Computed values

Y2ZrN3 (space group P-3m1); r2SCAN; lattice parameter a 3.367 Å; c 8.319 Å; crystallographic density Dx 6.325 g/cm^3; average nearest-neighbour interatomic distance 2.358 Å
Ga2AlN2As (space group Imm2); AM05; density of electronic states g(E) within roughly 0.2 eV on either side of the Fermi level 0.066 states/eV per atom
L10 AuCu (space group P4/mmm), -2.4% uniaxial strain along [001]; LDA (remark: doubtful); mean Fermi speed 9.560 10⁵ m/s
Fe2Ga2S5 (space group P-3m1); LDA (remark: not the ground state); near-EF spin polarization -59.08 %; maximum spin magnetic moment on a single atom 3.009 μ_B
Sr2CoO3 (space group Immm), in the unit cell of Ca2CoO3; BEEF-vdW; density of electronic states g(E) within roughly 0.2 eV on either side of the Fermi level 0.485 states/eV per atom; near-EF spin polarization -85.99 %; maximum spin magnetic moment on a single atom 0.929 μ_B
Ta2ZnC (space group R3m); AM05 (remark: doubtful: it includes the strain energy of another functional's geometry); E_f -0.40 eV atom⁻¹
La2AgAu (space group R3m); PBEsol; elastic stiffness constant C44 12.30 GPa; free-carrier plasma energy averaged over all directions 2.464 eV; basal-plane Drude plasma energy ħω_p 2.513 eV; Drude ħω_p (c-axis component) 2.363 eV; mean ρ0 × λ over crystal directions 15.91 10⁻¹⁶ Ω m²; (ρλ)_ab 15.71 10⁻¹⁶ Ω m²
Zr2NiSb (space group Amm2); HSE06; volume per atom 19.5 Å³ per atom
MgCoGa (space group I4mm), in the unit cell of MgRuGa; PBEsol; net magnetic moment μ 0.22 μ_B/atom
Cd3STe2 (space group P-3m1); HSE06; calculated band-gap energy 0.00 eV
A15 V3Ir, +3% axial strain in the [001] direction; PBEsol+DMFT; largest persistent d-electron local moment in the paramagnet 0.172 μ_B; highest instantaneous on-site magnetic moment of the d electrons 1.867 μ_B; quasiparticle mass enhancement 1.239
CaCu2AlS4 (space group I-42m); PBEsol (remark: doubtful: the average over energy may be far from the value at the Fermi level itself, and can even change the other way); density of electronic states g(E) within roughly 0.2 eV on either side of the Fermi level 0.352 states/eV per atom
NaInF2Cl2 (space group P4/mmm); PBEsol (remark: without LO-TO splitting); highest phonon wavenumber at q = 0 (without LO–TO splitting) 547 cm⁻¹
In4Al4NAs7 (space group R3m); PBEsol; E_f -0.25 eV atom⁻¹
cubic BAs (space group F-43m), at 3 GPa; AFQMC; volume per atom 13.4 Å³ per atom; vs measured: BAs (F-43m) at ambient pressure: volume 13.63 Å³/atom (diffraction)
W2OF8 (space group C2/m), +1.2% biaxial strain in the (001) plane; HSE06; calculated band-gap energy 1.08 eV
CaAuSi3 (space group I4mm); HSE06; E_f -0.29 eV atom⁻¹
MoCdInF6 (space group P312); r2SCAN; lattice parameter a 5.850 Å; crystallographic density Dx 4.442 g/cm^3; average nearest-neighbour interatomic distance 2.157 Å
CsLiCdS2 (space group I-4m2); PBEsol (remark: without LO-TO splitting); highest phonon wavenumber at q = 0 (without LO–TO splitting) 330 cm⁻¹
Li5NCl2 (space group R-3m); PBEsol (remark: without LO-TO splitting); highest phonon wavenumber at q = 0 (without LO–TO splitting) 658 cm⁻¹
CrMo2Ir6Zn3 (space group Cmmm); HSE06; E_f -0.22 eV atom⁻¹
Ga3As2Sb (space group Cm); HSE06; volume per atom 24.9 Å³ per atom
VSe (space group P63/mmc), -2.4% biaxial strain parallel to (0001), zero out-of-plane strain; r2SCAN (remark: not the ground state); average nearest-neighbour interatomic distance 2.638 Å; minimum first-shell coordination distance d_min of V 2.638 Å; longest V bond length in the first coordination shell 3.099 Å
CdPtSn (space group F-43m); LDA; elastic stiffness constant C44 28.16 GPa; νH 0.398; polycrystalline P-wave velocity 3.700 km s⁻¹; transverse sound velocity vt of the polycrystalline aggregate 1.526 km s⁻¹; θD^el 186.7 K
SrAgSi3 (space group I4mm), in the unit cell of SrAgGe3; rSCAN; density of electronic states g(E) within roughly 0.2 eV on either side of the Fermi level 0.251 states/eV per atom
LiGaSSe (space group I212121); r²SCANh; volume per atom 21.5 Å³ per atom
Hf2SiC (space group P63/mmc); LDA; density of electronic states g(E) within roughly 0.2 eV on either side of the Fermi level 0.308 states/eV per atom
Mg3Zn3S2Te3Se (space group Cm), -1% uniaxial strain along [010]; N12-SX; calculated band-gap energy 2.52 eV
MgCN2 (space group I-42d); r2SCAN; lowest optical-branch frequency at the BZ center (negative for an imaginary mode) 83.34 cm⁻¹
SrCaO2 (space group P4/nmm), 2 + 2 superlattice; rigid-ion Morse (force field); B0 92 GPa
BaCuO2 (space group Cmmm); TM; density of electronic states g(E) within roughly 0.4 eV on either side of the Fermi level 0.233 states/eV per atom
trirutile ZnTa2O6; MACE-MPA-0 (machine-learned potential); E_f -2.71 eV atom⁻¹